PBEsol predicts that BeTl2GeTe4 (I-42m, No. 121) (33% unlike-species pairs, I-42m ordering) has an E_f of -0.16 eV atom⁻¹. PET-OMAD-S (machine-learned potential) gives Sr2Cu2CdGe3 (Amm2, No. 38) (remark: without LO-TO splitting) a maximum zone-center phonon frequency (no LO-TO splitting) of 203 cm^-1. vdW-DF gives V2Ru (P-3m1, No. 164) a density of electronic states g(E) within roughly 0.2 eV on either side of the Fermi level of 0.600 states/eV per atom. Experimentally, unstrained CoFe (phase not stated) has a band gap of 0 eV (metallic, no gap). PBEsol predicts that B2 CoFe (Pm-3m, No. 221) ((110) in-plane biaxial strain of +4.5%, no out-of-plane cell relaxation) has a calculated E_gap of 0.00 eV. As measured, unstrained BaAg2Ge2 (I4/mmm) has a volume of 22.42 Å³/atom (diffraction). PBEsol predicts that BaAg2Ge2 (I4/mmm, No. 139) (uniaxial strain ε = +0.8% along [100]) has a mean atomic volume of 22.2 Å3/atom. rev-vdW-DF2 gives TiSnPtTe6 (Cm, No. 8) a mean atomic volume of 28.4 Å3/atom. HSEsol gives BaIrGe (P4/nmm, No. 129) a density of electronic states g(E) within roughly 0.2 eV on either side of the Fermi level of 0.553 states/eV per atom. SevenNet-l3i5 (machine-learned potential) predicts that Mn4GaTl (Cmmm) (remark: doubtful: it relaxed to a cell whose proportions differ from the given one's by over 8%) has a lowest Γ-point phonon frequency excluding acoustic modes (imaginary reported as negative) of 45.27 cm^-1. HSE06 gives AlB4N5 (I-4) a calculated E_gap of 5.30 eV. PBEsol gives LaAlSiO5 (C2/c, No. 15) (remark: doubtful) a hole effective mass mh* harmonically averaged over directions of 2.974 m_e. PBEsol+DMFT gives FeTe3 (P21/m, No. 11) a largest persistent d-electron local moment in the paramagnet of 0.678 μ_B, a highest instantaneous on-site magnetic moment of the d electrons of 1.825 μ_B and a mass enhancement factor of 1.507. HSE06+D3 gives neon (Im-3m, No. 229) (remark: doubtful: two programs disagree under rVV10) a hole effective mass mh* harmonically averaged over directions of 4.824 m_e.